orthorhombic Mn$_2$IrB$_2$ [No. 65] / DFT-HSE06 / formation enthalpy -0.28 eV/atom
theta-Al2O3 [C2/m], -1% uniaxial strain along [010] / DFT-r2SCAN (remark: without LO-TO splitting) / highest Γ-point phonon frequency 847 cm-1 [experiment: unstrained Al2O3 (corundum, R-3c): highest zone-centre phonon = 751 cm⁻¹ (ceramic, Raman backscattering)]
cubic BaSrCuAg [No. 216] / DFT-HSE06 / min. optical phonon freq. at Γ (imag. as negative) 51.96 cm-1
TiWAu [P-3m1] / OFR2 / density of states N(E) averaged over approximately E$_F$ ± 0.2 eV 0.860 states/eV per atom
rhombohedral Mg$_2$Hg$_5$S$_7$ [No. 160], +4.5% shear strain between [0001] and [1-100] / DFT-HSE06 (remark: without LO-TO splitting) / highest Γ-point phonon frequency 380 cm-1
Mo3Rh2Pt [P3m1] / vdW-DF-C09 / density of states N(E) averaged over approximately E$_F$ ± 0.2 eV 1.058 states/eV per atom
monoclinic Na$_2$TeSOF$_4$ [No. 8] / DFT-r2SCAN / density 3.255 g/cm^3 / average nearest-neighbour interatomic distance 2.034 Å / unit cell dimension a 11.27 Å / b lattice parameter 5.623 Å / c-axis lattice parameter 5.257 Å / β (conventional cell) 114.3 °
rhombohedral Sr$_2$AuP [No. 160] / BLYP / min. optical phonon freq. at Γ (imag. as negative) 50.29 cm-1
kesterite-type Cu$_2$ZnSnSe$_4$, at 3 GPa / DFT-r2SCAN / unit cell dimension a 5.619 Å / c-axis lattice parameter 11.23 Å / density 5.875 g/cm^3 / average nearest-neighbour interatomic distance 2.405 Å / d$_{min}$(Sn–first shell) 2.557 Å / longest Sn–X distance (X = first-shell neighbor) 2.557 Å [experiment: Cu2ZnSnSe4 (kesterite, I-4) at ambient pressure: a = 5.677, c = 11.338 Å (X-ray diffraction); Cu2ZnSnSe4 (tetragonal, I-4) at ambient pressure: density = 5.62 g/cm³ (experimental)]
orthorhombic SrPdNi [No. 74] / vdW-DF3-opt1 / density of states N(E) averaged over approximately E$_F$ ± 0.2 eV 0.669 states/eV per atom
RhIn2 [Cmc21], +3% uniaxial strain along [001] / DFT-HSE06 (remark: without LO-TO splitting) / highest Γ-point phonon frequency 222 cm-1
rhombohedral ZnGeN$_2$ [No. 166] / DFT-PBEsol / hole conductivity effective mass (directional harmonic mean) 0.621 m_0 / Voigt–Reuss–Hill shear modulus 100.5 GPa / isotropic Young's modulus in the Voigt–Reuss–Hill (VRH) scheme 260.9 GPa / elastic stiffness c11 443.9 GPa / elastic stiffness c12 127.0 GPa
tetragonal NiCu$_2$Sn [No. 123] / DFT (LDA) / density of states N(E) averaged over approximately E$_F$ ± 0.2 eV 0.414 states/eV per atom / avg. Fermi velocity v$_F$ 7.482 10⁵ m/s
trigonal Ba$_2$SrSb$_2$ [No. 164] / vdW-DF-cx / formation enthalpy -1.11 eV/atom
tetragonal Ca$_2$ZrTiN$_4$ [No. 99] / DFT-r2SCAN (remark: doubtful: two programs disagree under PBEsol) / relative permittivity ε$_r$ (electronic contribution, averaged over directions) 6.814 / n$_∞$ (orientational average) 2.610
Mg3Zn3S2Se4 [Cm], +1% uniaxial strain along [010] / DFT-r2SCAN / calculated lowest direct bandgap 2.596 eV
monoclinic ZrS$_3$ [No. 11] / HSE06+D3(BJ) / calculated lowest direct bandgap 2.079 eV [experiment: smallest direct gap = 2.57 eV (ZrSe3 type, single crystal, E perpendicular to b, optical absorption)]
tetragonal CsCaSb [No. 129] / PET-OMat-S+D3(BJ) (machine-learned potential) / Voigt–Reuss–Hill shear modulus 9.21 GPa / isotropic Young's modulus in the Voigt–Reuss–Hill (VRH) scheme 23.73 GPa / elastic stiffness c11 35.70 GPa / elastic stiffness c12 8.32 GPa / elastic stiffness c13 12.60 GPa / elastic stiffness c33 30.03 GPa
cubic MgYPdRh [No. 216] / SevenNet-l3i5 (machine-learned potential) / bulk elastic modulus 102 GPa
In3N2P [P31m] / DFT-HSE06 / calculated E$_g$ 0.00 eV
rhombohedral Ga$_3$AlP$_4$ [No. 160], -1.6% uniaxial strain along [0001] / HSEsol / calculated E$_g$ 2.00 eV
D0a NbNi$_3$, -1.6% biaxial strain in the (010) plane / DFT-r2SCAN / unit cell dimension a 4.147 Å / b lattice parameter 5.134 Å / c-axis lattice parameter 4.439 Å / density 9.452 g/cm^3 / average nearest-neighbour interatomic distance 2.490 Å / d$_{min}$(Nb–first shell) 2.535 Å [experiment: NbNi3 (Pmmn): a = 4.26, b = 5.116, c = 4.565 Å (diffraction, on the paper's own axes)]
tetragonal Ba$_2$SrAu [No. 123] / DFT-r2SCAN / phonon-limited basal-plane resistivity at 300 K 37.93 micro-ohm cm / c-axis electron-phonon resistivity at 300 K 36.26 micro-ohm cm / electron-phonon coupling constant λ 0.251 / electron MFP at 300 K 7.705 nm
trigonal Cu$_2$Al$_3$ [No. 164], +1% uniaxial strain along [11-20] / DFT-PBEsol / min. optical phonon freq. at Γ (imag. as negative) 119.9 cm-1
orthorhombic La$_2$Cu$_2$Zn [No. 71] / DFT-r2SCAN / density of states N(E) averaged over approximately E$_F$ ± 0.2 eV 0.726 states/eV per atom / directionally averaged bare plasma frequency 3.482 eV / ρ$_{0λ}$ averaged over transport directions 17.08 10⁻¹⁶ Ω m²
AsO2 [P21] / TASK / calculated E$_g$ 3.43 eV
hexagonal Sc$_2$InN [No. 194] / PET-OMat-S (machine-learned potential) / min. optical phonon freq. at Γ (imag. as negative) 56.87 cm-1
AuSiAs [R3m], +3% uniaxial strain along [11-20], other dimensions held / DFT-r2SCAN / strain-induced change in total energy 6.666 meV per atom / uniaxial tensile stress (negative in compression) 3.039 GPa
Ti2MoC [C2/m] / DFT-r2SCAN (remark: without LO-TO splitting) / highest Γ-point phonon frequency 643 cm-1
trigonal Mo$_2$N [No. 162] / PET-OMat-S (machine-learned potential) / formation enthalpy -0.32 eV/atom [experiment: Mo2N (I41/amd): formation enthalpy = -81.89 kJ/mol, or -0.2829 eV/atom (powder, 298 K, combustion calorimetry)]
tetragonal CeSnO$_4$ [No. 123] / HISS / V/N 11.8 Å^3/atom
cubic CuGaGe [No. 216] / PET-OMat-S (machine-learned potential) / min. optical phonon freq. at Γ (imag. as negative) 135.7 cm-1